compound; symmetry; case; functional; remark; result; measured
Ba2In2O5; C2/m, #12; -; SCAN+rVV10; doubtful; harmonic mean of the directional hole effective masses 1.417 mₑ; -
Rb2AuCl; R-3m, #166; -; PBEsol; -; "harmonic mean of the directional hole effective masses 2.714 mₑ; Hill shear modulus 6.42 GPa; Young's modulus E in the Hill approximation 16.63 GPa; elastic constant C11 21.04 GPa; elastic constant C12 7.40 GPa"; -
La4Hf2TiO12; R-3, #148; -; r2SCAN; -; "harmonic mean of the directional hole effective masses 1.197 mₑ; formation energy referenced to the R-3 phases of La4Ti3O12 and La4Hf3O12 11.83 meV/atom"; -
CaBi2O4; R-3m, #166; 2D form, number of layers: 2; r²SCAN+rVV10; -; harmonic mean of the directional hole effective masses 1.880 mₑ; -
CsRbAu2; Amm2; -; r2SCAN; -; harmonic mean of the directional hole effective masses 0.293 mₑ; -
Li6AsPS2Se6; Cm, #8; -; vdW-DF-cx; -; harmonic mean of the directional hole effective masses 1.131 mₑ; -
Cd2Be4Se5S; P1, #1; -; HSE06; -; "harmonic mean of the directional hole effective masses 0.435 mₑ; formation energy referenced to the Cc phases of CdBe2S3 and CdBe2Se3 4.890 meV/atom"; -
CrPS3Te; C2/m, #12; 2D form, 1 monolayer; r²SCAN+rVV10; -; "harmonic mean of the directional hole effective masses 1.603 mₑ; maximum atom-resolved spin moment 2.888 Bohr magnetons"; -
InSbTe3; Pnma, #62; 2D form, number of layers: 2; r²SCAN+rVV10+SOC; -; harmonic mean of the directional hole effective masses 0.317 mₑ; -
CaMgO4; P21/c, #14; -; TASK; doubtful; harmonic mean of the directional hole effective masses 2.104 mₑ; -
NaAlI4; I-4; -; MS1; -; harmonic mean of the directional hole effective masses 2.387 mₑ; -
NaLi3C4N4; Pm, #6; -; r2SCAN; doubtful: the cell isn't fully relaxed; harmonic mean of the directional hole effective masses 5.480 mₑ; -
Sc2GaAlN4; C2/m, #12; -; EV93; -; harmonic mean of the directional hole effective masses 0.611 mₑ; -
Ba2SrS3; Immm; -; r²SCAN+D4; -; harmonic mean of the directional hole effective masses 0.607 mₑ; -
Mg6TeSe5; C2/m, #12; -; LAK; doubtful; harmonic mean of the directional hole effective masses 0.672 mₑ; -
MgTl2SiTe3Se; Cm, #8; -; AM05; -; "harmonic mean of the directional hole effective masses 0.446 mₑ; formation energy referenced to the I-42m phases of MgTl2SiTe4 and MgTl2SiSe4 3.987 meV/atom"; -
InAlGa3Sb5; Cm; -; r²SCAN+D4; -; "harmonic mean of the directional hole effective masses 0.081 mₑ; median energy of optical transitions 3.355 eV"; -
Mg4Ag2InGaS8; Amm2, #38; -; r2SCAN; doubtful; harmonic mean of the directional hole effective masses 1.244 mₑ; -
AlBSb2; I-42d, #122; -; HSE06; -; "harmonic mean of the directional hole effective masses 0.340 mₑ; formation energy referenced to the P42/mnm phases of AlSb and BSb 198.6 meV/atom"; -
K2HF; R-3m, #166; -; r2SCAN; -; harmonic mean of the directional hole effective masses 4.330 mₑ; -
ZrS3; P21/m; -; r²SCAN+D3(BJ); -; "harmonic mean of the directional hole effective masses 0.709 mₑ; Hill shear modulus 26.70 GPa; Young's modulus E in the Hill approximation 66.54 GPa; ν_VRH 0.246"; hole mass = 0.49 m_e (along a, nano-ARPES)
2H-SnS2; P-3m1; sheet, 5 layers; PBEsol+D3(BJ); -; harmonic mean of the directional hole effective masses 2.656 mₑ; -
AsSeCl; P63mc, #186; -; mTASK; -; harmonic mean of the directional hole effective masses 0.970 mₑ; -
ScNbCo2Sb2; Pmn21, #31; -; r²SCAN+rVV10; doubtful; harmonic mean of the directional hole effective masses 1.093 mₑ; -
Rb2MgClBr3; Immm, #71; -; r2SCAN; doubtful; harmonic mean of the directional hole effective masses 2.132 mₑ; -
La3AlS6; R3, #146; -; r2SCAN; doubtful; harmonic mean of the directional hole effective masses 0.949 mₑ; -
HfTiSnS6; P1, #1; -; r²SCAN+D3(BJ); -; harmonic mean of the directional hole effective masses 0.889 mₑ; -
LuInTeSe; Cm; -; r2SCAN; -; harmonic mean of the directional hole effective masses 0.445 mₑ; -
Sb3AsSe6; P21/m; sheet, 1 layer; r²SCAN+D3(BJ); -; harmonic mean of the directional hole effective masses 1.299 mₑ; -
At2Br; C2, #5; 2D form, 1 monolayer; r²SCAN+D3(BJ); -; harmonic mean of the directional hole effective masses 1.278 mₑ; -
HfMoO4; I41/amd, #141; -; r2SCAN; -; "harmonic mean of the directional hole effective masses 2.056 mₑ; maximum atom-resolved spin moment 1.447 Bohr magnetons"; -
MgHg2S3; Cmc21, #36; -; LAK; -; harmonic mean of the directional hole effective masses 0.454 mₑ; -